DFT results

CsRbPd₂Te₄ [C222₁] was studied in HSE06, where its theoretical band gap equals 1.21 eV.
Cs2Ag3I7 [Pm] was studied in HSE06, where its theoretical band gap equals 2.06 eV.
ordered ZnSe₀.₅S₀.₅ [Cmmm] was studied in HSE06, where its theoretical band gap equals 2.89 eV.
MgMnI₄ [R-3m] was studied in r²SCAN+rVV10, where its theoretical band gap equals 2.36 eV.
ordered W₀.₅Mo₀.₅O₂ [P2₁] was studied in r2SCAN, where its theoretical band gap equals 0.00 eV.
Within HSE06, K₂HfAs₂O₆ [R-3m] is found to have a theoretical band gap of 4.76 eV.
Al₅AsO₉ [P-3] was studied in HSE06, where its theoretical band gap equals 5.25 eV.
CaZnN [P4/nmm] was studied in PBEsol, where its theoretical band gap equals 0.00 eV.
Within HSE06, CsTaB₂O₆ [Pmn2₁] is found to have a theoretical band gap of 4.97 eV.
Within r²SCAN+rVV10, CsY₄Se₅ [R-3m] (nonmagnetic calculation) is found to have a theoretical band gap of 0.00 eV.
Sb₂Po₂Se [R-3m] was studied in rev-vdW-DF2, where its theoretical band gap equals 0.00 eV.
Within r2SCAN, Ba₂TiGe₂O₈ (barium titanium germanate) [P4bm] is found to have a theoretical band gap of 4.50 eV.
CaPd₂Ga₂ [I4/mmm] was studied in PBEsol, where its theoretical band gap equals 0.00 eV.
Tl₃PO₄ (thallium(I) orthophosphate) [P6₃] was studied in G0W0 with spin-orbit coupling, where its theoretical band gap equals 3.96 eV.
Cs2HI3Cl2 [C2/m] was studied in DD-r²SCANH with spin-orbit coupling, where its theoretical band gap equals 3.55 eV.
AlRh(BO₃)₂ [R-3] was studied in GW (G0W0@r²SCAN), where its theoretical band gap equals 4.53 eV.
Within r²SCAN+rVV10, HfGe2O6 [R3] is found to have a theoretical band gap of 4.87 eV.
Within HSE06, CsSnF3 [R3c] is found to have a theoretical band gap of 4.62 eV.
Experiment gives NpIr2 (Fd-3m) a band gap of 0 eV (a metal, no gap). Within r2SCAN, cubic Laves phase NpIr₂ is found to have a theoretical band gap of 0.00 eV.
PbReO₄I [Pmn2₁] was studied in HSE06, where its theoretical band gap equals 2.96 eV.
Within HSE06, K₃TaSe₄ [I-43m] is found to have a theoretical band gap of 2.84 eV.
Within r²SCAN+rVV10, Ba2Sr2SnTe5 [Imm2] is found to have a theoretical band gap of 1.20 eV.
Within HSE06+D3, BiBr₃ (bismuth tribromide) [P2₁/c] is found to have a theoretical band gap of 3.36 eV.
Within HSE06, Li4Be2P2S [I4/mmm] is found to have a theoretical band gap of 2.26 eV.